[DFT-r2SCAN] (001) rock-salt SrO surface, 15.4 Å thick film: IP = 3.73 eV
[DFT-PBEsol] (001) monoclinic Ga₂Al₂GeO₈ surface [C2/m, No. 12], 22.9 Å thick film: IP = 6.76 eV
[DFT-HSE06] (112̄0) trigonal Ge₅Si surface [P3m1, No. 156], slab thickness 6.0 Å, H-passivated: IP = 5.10 eV
[DFT-PBE] (001) rutile-type SiO₂ surface, 6.7 Å thick film: IP = 6.90 eV [experimental value: SiO2 (amorphous): ionisation energy = 9.4 eV]
[r²SCAN+rVV10] trigonal SnGe₂S₃Se₃ [P31m, No. 157], nanosheet, layer number N = 1 (remark: doubtful): IP = 6.10 eV
[rev-vdW-DF2] GeBiSbTe4 [R3m], sheet, 1 layer: IP = 5.21 eV
[PBE+D3(BJ)] Ga2AlAsSb2 [Imm2], (010) surface, 4.3 Å film: IP = 4.91 eV
[PBE+D3] MgO [Fm-3m], (110) surface, 17.9 Å film: IP = 4.63 eV [experimental value: MgO (Fm-3m): ionisation energy = 6.7 eV (MIES)]
[DFT-PBEsol] (100) monoclinic AlNbO₄ surface [C2/m, No. 12], 11.6 Å thick film: IP = 7.72 eV
[DFT-r2SCAN] (001) cubic InAs surface [Pa3̄, No. 205], 7.5 Å thick film (remark: doubtful: the cells may differ in a second way, such as a distortion that only some of them made, so their differences needn't come from the stated change): IP = 5.37 eV [experimental value: InAs (F-43m): ionisation energy = 5.3 eV (photoemission threshold)]
[DFT-PBE] (101̄0) wurtzite GaSb surface, 7.6 Å thick film: IP = 4.59 eV [experimental value: GaSb (F-43m): ionisation energy = 4.76 eV]
[DFT (LDA)] InTe, sheet: IP = 5.62 eV
[DFT-HSE06] BiSbSTe₂, neutral S-site vacancy (next to 2 Bi and 4 Sb) in a sheet, 20 atoms/cell: IP = 4.45 eV
[DFT-PBE] AsP, neutral As-on-P antisite defect (site 3 of 3) in a sheet, 36 atoms/cell: IP = 4.47 eV
[DFT-PBEsol] (100) tetragonal KLaTiO₄ surface [P4/nmm, No. 129], 3.8 Å thick film: IP = 5.36 eV
[DFT-PBEsol] (100) tetragonal ordered Mg₀.₂Hg₀.₈Te surface [I4̄m2, No. 119], 6.9 Å thick film: IP = 4.91 eV
[rev-vdW-DF2] alpha-MgH2 [P42/mnm], (001) surface, 6.0 Å film: IP = 5.83 eV
[DFT-PBEsol] Ga3P2As [Imm2], (100) surface, 7.8 Å film: IP = 5.23 eV
[DFT-PBEsol] (112̄0) trigonal ordered HgS₀.₅Se₀.₅ surface [P3m1, No. 156], 8.5 Å thick film: IP = 5.53 eV
[HSE03] YbMg2Sb2 [P-3m1], (0001) surface, 22.2 Å film (remark: 4f levels left out): IP = 4.06 eV
[DFT (LDA)] (100) monoclinic ZnSiO₃ surface [C2/m, No. 12], 11.8 Å thick film: IP = 6.80 eV
[revPBE+D3(BJ)] Sb4S5Se [Cm], sheet, 1 layer (remark: doubtful): IP = 5.32 eV
[DFT-HSE06] GeSnSTe [Amm2], sheet, 2 layers (remark: doubtful): IP = 4.52 eV
[HSE06@PBE] (001) monoclinic HfO₂ surface [P2₁/c, No. 14], 10.5 Å thick film: IP = 8.45 eV
[DFT-r2SCAN] rutile SnO2 [P42/mnm], (100) surface, 14.5 Å film: IP = 8.43 eV [experimental value: SnO2 (rutile, P42/mnm): ionisation energy = 8.5 eV]
[HSE06@PBE] (010) monoclinic BeCd₄Se₂Te₃ surface [Cm, No. 8], 4.3 Å thick film: IP = 6.11 eV
[DFT-PBE] WMoO6 [Pmc21], sheet, 2 layers (remark: doubtful): IP = 8.79 eV
[PBE+D3(BJ)] trigonal ordered GaTe₀.₅Se₀.₅ [P3̄m1, No. 164], nanosheet, 2-layer stack (remark: doubtful): IP = 5.48 eV
[DFT-PBEsol] Sc₂Sb₂Se₄TeS, nanosheet (remark: doubtful): IP = 4.81 eV
[DFT-PBE] ZrSnS4, sheet: IP = 6.49 eV
[HSEsol] ordered Bi₂S₁.₅Te₁.₅, nanosheet: IP = 6.25 eV
[DFT (LDA)] (0001) A-type Y₂O₃ surface [P3̄m1, No. 164], 11.6 Å thick film: IP = 6.68 eV